{"compound": "BaHo2CuO5", "space_group": "Pnma", "method": "HSEsol", "mean atomic volume [Å³ per atom]": 13.1, "experimental value": "volume 13.67 Å³/atom (diffraction)"}
{"compound": "HfAu", "space_group": "P4/nmm", "method": "r²SCANh", "E_form [eV/atom]": -0.59}